We ran PBE+U on Eu₂LaPd₄Zn₄ (space group Immm) and found that its ΔEf is -0.61 eV/atom. We ran vdW-DF-C09 on copper gallium oxide (CuGaO₂) (space group P4mm) and found that its ΔEf is -0.88 eV/atom. We ran optB88-vdW on Al₂InGaSe₆ (space group P3̄m1) and found that its ΔEf is -0.62 eV/atom. We ran rev-vdW-DF2 on ordered GeS₀.₂₅Te₀.₇₅ (space group Pm) and found that its ΔEf is -0.14 eV/atom. We ran DFT (PBE) on B1 chromium mononitride (remark: not the ground state) and found that its ΔEf is -0.36 eV/atom. Experimentally, it has a formation enthalpy of -125 kJ/mol (face centred cubic). We ran DFT (PBEsol) on Ca₂TiMnO₆ (space group P4/mmm) and found that its ΔEf is -2.79 eV/atom. When GdGaO3 (space group Pnma) is calculated with PBE+U, the ΔEf is -3.06 eV/atom. When B₄N₃P (space group Imm2) is calculated with PBE+D4, the ΔEf is -0.55 eV/atom. When ordered Ge₀.₅Si₀.₅O₂ (space group C222₁) is calculated with DFT (PBEsol), the ΔEf is -2.23 eV/atom. We ran DFT (PBEsol) on BaSrNiAsO6 (space group F-43m) and found that its ΔEf is -1.86 eV/atom. When Sb2RuFeO6 (space group R3) is calculated with revTPSS (remark: doubtful: it includes the strain energy of another functional's geometry), the ΔEf is -1.04 eV/atom. We ran WC on NbMoSi4 (space group Cmmm) and found that its ΔEf is -0.55 eV/atom. We ran DFT (PBEsol) on niobium(V) oxide (Nb₂O₅) (space group Pbam) and found that its ΔEf is -2.63 eV/atom. As measured, Nb2O5 (high-temperature form, P2/m) has a formation enthalpy of -454 kcal/mol (298 K). When LiCr₂InF₈ (space group I422) (FM) is calculated with DFT (PBE), the ΔEf is -2.41 eV/atom. When HfWTe8 (space group P422) is calculated with RPBE, the ΔEf is -0.22 eV/atom. When Mo₂Ta₂TiSe₁₀ (space group P3m1) is calculated with vdW-DF-cx, the ΔEf is -0.72 eV/atom. We ran MACE-MPA-0 (machine-learned potential) on La₇Ir₃ (space group P6₃mc) and found that its ΔEf is -0.59 eV/atom. When HfNbO4 (space group I-4m2) is calculated with DFT (PBE), the ΔEf is -2.98 eV/atom. We ran LAK on vacancy-ordered double perovskite cesium hexachlorotitanate (remark: doubtful: it includes the strain energy of another functional's geometry) and found that its ΔEf is -2.22 eV/atom. In experiments on it, the formation enthalpy is -1797 kJ/mol, or -2.069 eV/atom. We ran PET-OMat-S+D3(BJ) (machine-learned potential) on LaAlSe3 (space group I-4m2) and found that its ΔEf is -1.27 eV/atom. When LiOsPb₂O₆ (space group Fm3̄m) is calculated with DFT (PBEsol), the ΔEf is -1.28 eV/atom. We ran SCAN on WMoS₂Se₂ (space group P6̄m2) (remark: doubtful: it includes the strain energy of another functional's geometry) and found that its ΔEf is -0.75 eV/atom. When CaMnS₃ (space group P6₃mc) is calculated with r2SCAN meta-GGA (remark: doubtful: it includes the strain energy of another functional's geometry), the ΔEf is -1.20 eV/atom. We ran DFT (PBE) on InGaAlN3 (space group Cm) (Cm order with 57% unlike pairs) (remark: doubtful: it includes the strain energy of another functional's geometry) and found that its ΔEf is -0.49 eV/atom. When Cd₃HgS₂Se₂ (space group Cm) is calculated with r2SCAN meta-GGA, the ΔEf is -0.63 eV/atom. When WReS4 (space group P-3m1) is calculated with PBE+D3(BJ), the ΔEf is -0.67 eV/atom. We ran DFT (PBEsol) on Ca₂Hf₂SnCl₅ (space group Immm) and found that its ΔEf is -1.40 eV/atom. We ran MACE-MPA-0 (machine-learned potential) on AgCo (space group P3m1) and found that its ΔEf is 0.27 eV/atom. When NiAuPd₂In₂ (space group P3m1) is calculated with rSCAN (remark: doubtful: it includes the strain energy of another functional's geometry), the ΔEf is -0.35 eV/atom. We ran DFT (PBE) on Zr₃SiO₈ (space group Amm2) (remark: doubtful: it includes the strain energy of another functional's geometry) and found that its ΔEf is -3.14 eV/atom. We ran LAK on zirconium orthosilicate (ZrSiO₄) (space group F4̄3m) and found that its ΔEf is -3.27 eV/atom. In the lab, ZrSiO4 (I41/amd) shows a formation enthalpy of -2024 kJ/mol, or -3.496 eV/atom (298 K, NIST-JANAF thermochemical tables). We ran r2SCAN meta-GGA on HfVN₂ (space group P6̄m2) (remark: doubtful: it includes the strain energy of another functional's geometry) and found that its ΔEf is -1.35 eV/atom.